First-principles data

compound  space group  case  functional  result  expt.
BP7O10N6  P1, #1  wavelength: 532  crystal optics for second-harmonic generation (r2SCAN's bands, shifted to HSE06's gap)  Poynting-vector walk-off ρ (optimal PM direction, λ = 532 nm) 3.1 °; Δn(532 nm) 0.123; shortest phase-matching SHG output wavelength 182 nm  -
defect chalcopyrite CoGa2S4  -  -  r²SCAN  volume 20.7 A^3/atom  -
Ca2Sn3O8  C2/m, #12  -  r²SCAN  ΔEf -2.34 eV per atom  -
Ba3Pd2S  Cmmm, #65  -  r²SCAN  net spin moment 0.00 Bohr magnetons per atom  -
Ni7O8  Cmmm  -  r2SCAN+U  ΔE vs. competing phases 23 meV per atom  -
Ba3Sn2O5S2  I213, #199  -  HSE06  theoretical bandgap energy 1.93 eV  -
CaScO(BO3)  Pnma, #62  -  r²SCAN  ρ_calc 3.29 g/cm^3; ΔE vs. competing phases -11 meV per atom; crystal binding energy relative to isolated atoms 6.72 eV per atom  -
NiPdO3  R-3  -  Meep, on r2SCAN+U with the gap of HSE06  ER of the wire-grid polarizer (WGP) at 365 nm 33.4 dB; WGP transmittance at 365 nm 60 %  -
RaNiO3  Imma  -  HSE06  theoretical minimum direct band gap 3.35 eV; ρ_calc 6.99 g/cm^3; ΔE vs. competing phases 110 meV per atom  -
InSe  R3m, #160  -  HSE06+D3  theoretical bandgap energy 1.13 eV  band gap = 1.25 eV (γ, single crystal, 298 K, PL peak energy, exfoliated multilayer flake about 20 nm thick, photoluminescence)
ZnSi2Te  R3m, #160  -  G0W0 with spin-orbit coupling  theoretical bandgap energy 1.06 eV  -
MgGa2S4  Fd-3m  -  a fit to the RPA's screening (on r2SCAN's bands)  range-separation parameter μ 1.28 Å⁻¹  -
NaBiSe2  C2/c, #15  -  HSE06  theoretical minimum direct band gap 1.11 eV  -
Mg4Sn3O10  P-1, #2  -  r²SCAN  ΔEf -2.37 eV per atom  -
NaInSn3Ge2  P21212, #18  temperature: 300  Boltzmann equation in r2SCAN  direction-averaged lattice contribution to the thermal conductivity at 300 K from Boltzmann transport theory at the r2SCAN level 1.65 W/mK; lowest directional κL at 300 K (r2SCAN, phonon BTE) 1.39 W/mK; ratio of maximum to minimum directional lattice thermal conductivity at 300 K from the Boltzmann transport equation with the r2SCAN functional 1.38; mean ratio of phonon line width to phonon frequency at 300 K (DFT-BTE, r2SCAN) 3.30 %; off-diagonal fraction κOD/κL at 300 K (BTE, r2SCAN) 7.09 %  -
MgTi2Ge2O9  C2/c  -  r²SCAN  ρ_calc 4.91 g/cm^3; ΔE vs. competing phases 63 meV per atom; crystal binding energy relative to isolated atoms 5.74 eV per atom  -
MoS4  P2/m, #10  -  r2SCAN+rVV10  theoretical bandgap energy 0.36 eV  MoS4 (amorphous): optical gap = 1.55 eV (film, S/Mo ratio approximately 4, pulsed laser deposited, Tauc plot)
HgZn2Te3  Cmc21, #36  -  HSE06  theoretical minimum direct band gap 1.37 eV; ρ_calc 6.39 g/cm^3; ΔE vs. competing phases 9 meV per atom  -
GeOs2SiS4  P1, #1  -  HSE06  theoretical minimum direct band gap 0.30 eV  -
Hf2V2WO12  Pbcn, #60  -  r²SCAN  maximum IR mode intensity 5556 km/mol per formula unit; total IR intensity per unit volume 84.85 km/mol per Å³; fraction of the total IR intensity in the strongest line 22 %; ω_max(Γ) without LO-TO splitting 1041 cm⁻¹  -
LiNiH3  Pm-3m, #221  -  r2SCAN, from the Fermi surface  ⟨ωp⟩ 6.30 eV  -
TlBiTe2  P63/mmc, #194  -  r2SCAN+rVV10  total (electronic + ionic) dielectric constant 80.2  -
Ca2HfO4  Pbam  temperature: 300  Boltzmann equation in PET-MAD, on a structure that the potential relaxed and DFT didn't  relative weight of the Wigner coherence term in κ_lat at 300 K (BTE with an ML interatomic potential) 5.61 %; relative contribution of four-phonon processes to the scattering of heat-carrying modes at 300 K, from the Boltzmann transport equation with a machine-learned potential 6.3 %; mean free path above which phonons carry half of the heat at 300 K (Boltzmann transport, machine-learned potential) 18.9 nm; a-axis lattice thermal conductivity at 300 K (BTE, machine-learned potential) 6.01 W/mK; MLIP-BTE κl ∥ b at 300 K 4.65 W/mK; phonon thermal conductivity along the c axis at 300 K from the BTE with an ML potential 12.76 W/mK  -
AlTaO4  I41md  temperature: 300  Boltzmann equation in r2SCAN  direction-averaged lattice contribution to the thermal conductivity at 300 K from Boltzmann transport theory at the r2SCAN level 10.86 W/mK; lowest directional κL at 300 K (r2SCAN) 10.5 W/mK; ratio of maximum to minimum directional lattice thermal conductivity at 300 K from the Boltzmann transport equation with the r2SCAN functional 1.05; mean ratio of phonon line width to phonon frequency at 300 K (DFT-BTE, r2SCAN) 1.90 %; off-diagonal fraction κOD/κL at 300 K (BTE, r2SCAN) 4.26 %  AlTaO4 (C2/m): thermal conductivity = 3.9 W/(m K) (polycrystal, 94.5% dense, 298 K, laser flash with DSC heat capacity)
VW6O12  P1, #1  -  Boltzmann equation in r2SCAN  off-diagonal fraction κOD/κL at 300 K (BTE, r2SCAN) 1.79 %; mean ratio of phonon line width to phonon frequency at 300 K (DFT-BTE, r2SCAN) 1.23 %  -
GaSiAsSe  P63mc  -  HSE06  theoretical minimum direct band gap 2.12 eV; theoretical fundamental gap including spin–orbit effects 1.36 eV  -
Zn4Ta2O9  P-3c1, #165  -  HSE06  theoretical minimum direct band gap 4.90 eV; theoretical fundamental gap including spin–orbit effects 4.80 eV; ρ_calc 7.73 g/cm^3; ΔE vs. competing phases 49 meV per atom  -
TaNiGe (013) surface  Pnma, #62  NSP calculation  r²SCAN  E_vac − EF 4.46 eV  -
YAg  Pm-3m  no spin  r²SCAN  ρ_calc 6.86 g/cm^3; crystal binding energy relative to isolated atoms 3.82 eV per atom; D(EF) 0.561 per eV per atom  -
Ti5ReOs4  R-3m, #166  -  r²SCAN  electron-phonon resistivity at 300 K 5.1 μΩ-cm  -
LaAcO2Te  P3m1  -  r2SCAN+rVV10  ρ_calc 7.40 g/cm^3; ΔE vs. competing phases 129 meV per atom; crystal binding energy relative to isolated atoms 6.46 eV per atom  -
CsNa2Sn3Sb3  P3m1, #156  -  r2SCAN+rVV10  bulk modulus B 26 GPa  -